{"formula": "RhNi2Co3", "sg": "P4/mmm", "xc": "HSE06", "remark": "doubtful: it relaxed to a cell whose proportions differ from the given one's by over 8%; without LO-TO splitting", "top optical phonon [cm-1]": 271}
{"formula": "YAlN₂", "sg": "P3m1, #156", "case": "-1% biaxial strain in the (10-10) plane", "xc": "vdW-DF-cx", "computed band gap [eV]": 1.83}
{"formula": "CaRuSi₂", "sg": "P4/mmm, #123", "xc": "SCAN", "density of states within about 0.2 eV of the Fermi level [states/eV per atom]": 0.530, "mean Fermi velocity [10⁵ m/s]": 3.272}
{"formula": "YSi₂", "sg": "P6/mmm, #191", "case": "+1.2% uniaxial strain along [1-100]", "xc": "PBEsol", "density of states within about 0.2 eV of the Fermi level [states/eV per atom]": 0.570, "mean Fermi velocity [10⁵ m/s]": 6.925, "uniaxial stress, positive in tension [GPa]": -1.402}
{"formula": "Cu₂Sb", "sg": "Fm3̄m, #225", "xc": "AM05", "volume [Å³/atom]": 18.2, "experimental value": "Cu2Sb (P4/nmm): volume = 16.28 Å³/atom (diffraction)"}
{"formula": "Ti₂TaWN₂", "sg": "P4mm, #99", "xc": "TM", "computed band gap [eV]": 0.00}
{"formula": "TaHfMo₂P₄", "sg": "Amm2, #38", "case": "on the lattice of TaNbMo2P4", "xc": "BEEF-vdW", "density of states within about 0.2 eV of the Fermi level [states/eV per atom]": 0.302}
{"formula": "Rh₂In₂Sn", "sg": "P3̄m1, #164", "case": "-3% biaxial strain in the (0001) plane", "xc": "mBEEF", "density of states within about 0.2 eV of the Fermi level [states/eV per atom]": 0.378, "mean in-plane stress, positive in tension [GPa]": -6.737}
{"formula": "HgSc4Sb4S", "sg": "R3m", "xc": "LDA", "hole mass (harmonic mean over directions) [m_e]": 0.959}
{"formula": "HfIrCo₄", "sg": "F4̄3m, #216", "xc": "HSE06", "largest spin moment on one atom [μB]": 2.121}
{"formula": "PtAuAg2", "sg": "P-6m2", "xc": "PBEsol", "resistivity times mean free path, ρλ (in the basal plane) [10⁻¹⁶ Ω m²]": 7.948, "resistivity times mean free path, ρλ (along c) [10⁻¹⁶ Ω m²]": 14.34, "Poisson's ratio (Hill average)": 0.373, "longitudinal speed of sound in a polycrystal [km/s]": 3.879, "transverse speed of sound in a polycrystal [km/s]": 1.743, "elastic Debye temperature [K]": 231.4}
{"formula": "Co₂Sn₃Pb", "sg": "Fmm2, #42", "xc": "r2SCAN", "volume [Å³/atom]": 18.7}
{"formula": "HfNb2Au", "sg": "P4/mmm", "xc": "PET-OMat-S (machine-learned potential)", "volume [Å³/atom]": 19.0}
{"formula": "LaAgCdSb₂", "sg": "P3m1, #156", "case": "+1.5% shear strain between [11-20] and [1-100]", "xc": "HSE06", "mean distance to the nearest neighbour [Å]": 2.924, "shortest distance from La to its first shell of neighbours [Å]": 3.210, "longest distance from La to its first shell of neighbours [Å]": 4.018}
{"formula": "CuAlSTe", "sg": "I2₁2₁2₁, #24", "xc": "r2SCAN+SOC", "computed band gap [eV]": 1.11}
{"formula": "CaGd2InS", "sg": "P4/mmm", "xc": "PBEsol+SOC", "remark": "not the ground state", "density of states within about 0.2 eV of the Fermi level [states/eV per atom]": 1.193, "largest spin moment on one atom [μB]": 6.760, "largest orbital moment on one atom, in size [μB]": 0.150}